WTaCo3Ir [R3m]
functional: r²SCAN
lowest zone-center optical phonon frequency (negative if imaginary): -67.93 cm⁻¹

orthorhombic Ca3Mg [Cmcm]
functional: r²SCAN
mass density: 1.567 g/cm³
mean nearest-neighbor separation: 3.430 angstrom
unit-cell parameter a: 4.047 angstrom
b: 14.06 angstrom
cell parameter along the c axis: 10.76 angstrom
Mg-site bond length averaged over the 8 nearest neighbours: 3.459 angstrom

orthorhombic SnBr2 [Pnma], +1.5% [001] uniaxial strain
functional: HSE
calculated direct gap Eg,dir: 3.149 eV
experiment: unstrained SnBr2 (Pnma): band gap = 3.4 eV

tetragonal Sc2PtAl4Pb2 [I4/mmm]
functional: r²SCAN
ΔHf: -0.6 eV per atom

rhombohedral Pb2AuO2I [R-3m]
functional: MACE-MPA-0 (machine-learned potential)
elastic constant C44: 3.55 GPa
νH: 0.447
aggregate compressional wave velocity VP: 2.630 km/s
transverse wave speed cT in a polycrystalline solid: 0.818 km/s
Debye characteristic temperature from elastic data: 94.04 K

MnFeCo20Pt2 [Amm2]
functional: HSE
net magnetization: 1.9 Bohr magnetons per atom

trigonal Au3CoIn2 [P3m1]
functional: GGA-PBEsol
net magnetization: 0.2 Bohr magnetons per atom

1T-NiTe2 [P-3m1]
functional: DFT-LDA
remark: doubtful: it includes the strain energy of another functional's geometry
ΔHf: -0.2 eV per atom
experiment: formation enthalpy = -21 kcal/mol (298 K)

Na3Ag3As2 [R-3m]
functional: GGA-PBEsol
volume: 23 Å^3/atom

rhombohedral Sc2Ti2Ir3 [R-3m]
functional: GGA-PBEsol
unit-cell parameter a: 4.348 angstrom
cell parameter along the c axis: 21.95 angstrom
mass density: 10.57 g/cm³
mean nearest-neighbor separation: 2.658 angstrom
shortest center-to-vertex distance in the Ir coordination polyhedron: 2.598 angstrom
maximum first-shell Ir–neighbour separation r_max: 3.008 angstrom

rhombohedral BaLa2Ir [R-3m], +1% biaxial strain parallel to (0001)
functional: r²SCAN
unit-cell parameter a: 4.335 angstrom
cell parameter along the c axis: 30.95 angstrom
mass density: 6.008 g/cm³
mean nearest-neighbor separation: 3.252 angstrom
shortest center-to-vertex distance in the Ir coordination polyhedron: 2.891 angstrom
maximum first-shell Ir–neighbour separation r_max: 2.891 angstrom

hexagonal Cr4MoN3 [P63/mmc]
functional: GGA-PBEsol
remark: not the ground state; doubtful
average DOS within approximately ±0.4 eV of the Fermi level: 0.858 states/eV per atom
spin polarization around the Fermi energy: 22.51 %
maximum spin magnetic moment on a single atom: 2.078 μ_B

tetragonal Hf3TiFe4 [P4/mmm]
functional: SevenNet-l3i5 (machine-learned potential)
ΔHf: -0.4 eV per atom

tetragonal Ni5GaP [P4/mmm], +0.8% biaxial strain parallel to (100)
functional: HSE
calculated bandgap energy: 0.0 eV

triclinic C23H6F10O2S2 [P-1]
functional: HISS
remark: doubtful
hole effective mass mh* harmonically averaged over directions: 2.477 m0

tetragonal SrCa4Ag5 [P4/mmm]
functional: mTASK
average DOS within approximately ±0.2 eV of the Fermi level: 0.619 states/eV per atom

Sc5BiSiSe3S2 [Cm]
functional: r²SCAN
average DOS within approximately ±0.4 eV of the Fermi level: 0.313 states/eV per atom

triclinic MnC18N5H16O4 [P-1], uniaxially strained by +4.5% along [001], zero transverse strain
functional: rVV10
remark: doubtful
hole effective mass mh* harmonically averaged over directions: 1.363 m0

trigonal Pb5ZnS3Te3 [P3m1]
functional: r²SCAN
hole effective mass mh* harmonically averaged over directions: 1.458 m0
median photon energy hν for optical transitions: 2.911 eV

Cu2AsCl [P3m1], at 1.5 GPa
functional: r²SCAN
volume: 17 Å^3/atom

hexagonal Sc2Co3Si [P63/mmc]
functional: r²SCAN
mass density: 6.141 g/cm³
mean nearest-neighbor separation: 2.477 angstrom
unit-cell parameter a: 4.984 angstrom
cell parameter along the c axis: 7.412 angstrom
Si-site bond length averaged over the 6 nearest neighbours: 2.366 angstrom
experiment: a = 4.945, c = 7.91 Å

IrMn [P4/mmm], +0.5% biaxial strain in the (001) plane
functional: PBEsol+SOC
average DOS within approximately ±0.4 eV of the Fermi level: 0.990 states/eV per atom
maximum spin magnetic moment on a single atom: 2.097 μ_B
largest magnitude of the atomic orbital moment μL: 0.065 μ_B

α-quartz SiO2 [P3221]
functional: CHGNet 0.3.0 (machine-learned potential)
E − E(P3121): 0.02 meV atom⁻¹

monoclinic AuGaOS [P21/c]
functional: MACE-MPA-0+D3(BJ) (machine-learned potential)
volume: 18 Å^3/atom